First-principles data

* AgC4N3 (Ima2), In dopant on an Ag site, 1 in 4: MVS computed widest gap near the Fermi level 2.877 eV, computed gap between filled and empty levels 2.877 eV
* potassium fluoride (KF) (Pm-3m): GW (G0W0 from HSE06) computed widest gap near the Fermi level 10.78 eV, computed gap between filled and empty levels 10.78 eV [observed: KF (NaCl structure, Fm-3m): band gap = 11.0 eV (approximate value)]
* magnesium cadmium zinc oxide (MgCdZn4O6) (P3), neutral Cd on the Zn site (site 2 of 2), 36-atom cell: hybrid DFT (HSE06) computed widest gap near the Fermi level 2.503 eV, computed gap between filled and empty levels 2.503 eV
* Mg5ZnO6 (R32), N substituting for O (site 1 of 3), 1 in 24: HSEsol (remark: doubtful) computed widest gap near the Fermi level 2.291 eV
* SC16 GaAs, N dopant on an As site, 1 in 16: r2SCAN50 computed widest gap near the Fermi level 1.742 eV, computed gap between filled and empty levels 1.742 eV [observed: undoped GaAs (cubic, F-43m): band gap = 1.42 eV (direct)]
* BaCuSi2P3 (P2_1/m): hybrid DFT (HSE06) computed widest gap near the Fermi level 1.189 eV, computed gap between filled and empty levels 1.189 eV
* InGaZnO4 (R3m): SOGGA computed widest gap near the Fermi level 1.141 eV, computed gap between filled and empty levels 1.141 eV [observed: InGaZnO4 (R-3m): band gap = 3.27 eV (powder, optical gap)]
* Ba2SiS4 (P2_1/m), Ga dopant on a Si site, 1 in 4: DD-PBE0 (remark: doubtful: a hybrid seldom loses a moment, so this one has probably kept a false state from its start) computed widest gap near the Fermi level 3.708 eV, computed gap between filled and empty levels 0.000 eV, net spin moment of the cell 0.000 μB, largest spin moment on one atom 0.000 μB
* orthorhombic CuGeO3 (Pmma), Cr substituting for Ge, 1 in 6: hybrid DFT (HSE06) (remark: not the ground state) computed widest gap near the Fermi level 2.892 eV, computed gap between filled and empty levels 2.892 eV, net spin moment of the cell 7.999 μB, largest spin moment on one atom 1.931 μB [observed: undoped CuGeO3 (Pmma): optical gap = 3.5 eV (roughly, at an unstated temperature, from the absorption edge)]
* ordered In0.25Al0.75P0.75As0.25 (C2), neutral P on the As site, 48-atom cell: hybrid DFT (HSE06) computed widest gap near the Fermi level 1.659 eV, computed gap between filled and empty levels 1.659 eV
* ordered Sn0.0625Si0.4375Ge0.5 (P-42m), neutral Ge on the Si site (site 4 of 4), 32-atom cell: hybrid DFT (HSE06) computed widest gap near the Fermi level 1.045 eV, computed gap between filled and empty levels 1.045 eV
* rubidium sodium platinum arsenide (RbNaPtAs2) (C2/c), neutral Li interstitial defect, 30-atom cell: hybrid DFT (HSE06) computed widest gap near the Fermi level 0.705 eV, computed gap between filled and empty levels 0.000 eV
* Li9NS3 (Pm-3m), neutral N on the S site, 52-atom cell: DD-r2SCANH (remark: doubtful) computed widest gap near the Fermi level 2.752 eV
* rutile TiO2 (P4_2/mnm), Lu dopant on a Ti site, 1 in 8: hybrid DFT (HSE06) (remark: doubtful: a missing or small moment may come from starting with too little spin, or none) computed widest gap near the Fermi level 3.345 eV, computed gap between filled and empty levels 0.000 eV [observed: undoped TiO2 (rutile, P42/mnm): band gap = 3.0 eV]
* ordered In0.5Al0.5P0.375As0.625 (Cm), Cd dopant on an In site (site 2 of 4), 1 in 8: hybrid DFT (HSE06) (remark: doubtful: the k-mesh, or the interpolation on it, may be too coarse) computed widest gap near the Fermi level 1.439 eV
* SrAuSbTe3 (P21/m), Bi substituting for Sb, 1 in 4: hybrid DFT (HSE06) computed widest gap near the Fermi level 0.953 eV, computed gap between filled and empty levels 0.953 eV
* zinc-blende CdTe (F-43m), Na substituting for Cd, 1 in 16: r2SCAN+D3(BJ)-ATM computed widest gap near the Fermi level 1.326 eV, computed gap between filled and empty levels 0.000 eV [observed: undoped CdTe (F-43m): band gap = 1.56 eV (bulk)]
* yttrium bismuth oxide (Y3BiO7) (Cmcm): hybrid DFT (HSE06) computed widest gap near the Fermi level 2.805 eV, computed gap between filled and empty levels 2.805 eV
* BeGePAs (Cc): DD-RSH-CAM computed widest gap near the Fermi level 1.432 eV, computed gap between filled and empty levels 1.432 eV
* rubidium manganese sulfide (Rb2Mn3S4) (C2/m): DFT (r2SCAN) (remark: not the ground state) computed widest gap near the Fermi level 1.083 eV, computed gap between filled and empty levels 1.083 eV
* Cs4HCl2Br (P2/m), neutral Cl vacancy (site 2 of 2), 32-atom cell: hybrid DFT (HSE06) computed widest gap near the Fermi level 2.768 eV, computed gap between filled and empty levels 0.696 eV, net spin moment of the cell 1 μB, largest spin moment on one atom 0.017 μB
* ordered Mg0.125Cd0.75Zn0.125Se (P-42m): rev-vdW-DF2 computed widest gap near the Fermi level 0.735 eV, computed gap between filled and empty levels 0.735 eV
* Hf2ZrS2Se4, neutral S-on-Se antisite (next to 2 Hf and 1 Zr) in a sheet, 27-atom cell: DFT-PBEsol computed widest gap near the Fermi level 0.555 eV, computed gap between filled and empty levels 0.555 eV
* ruthenium phosphide (RuP3) (P-1), Sn dopant on a P site (site 4 of 6), 1 in 36: r2SCAN+D3(BJ)-ATM computed widest gap near the Fermi level 0.977 eV, computed gap between filled and empty levels 0.000 eV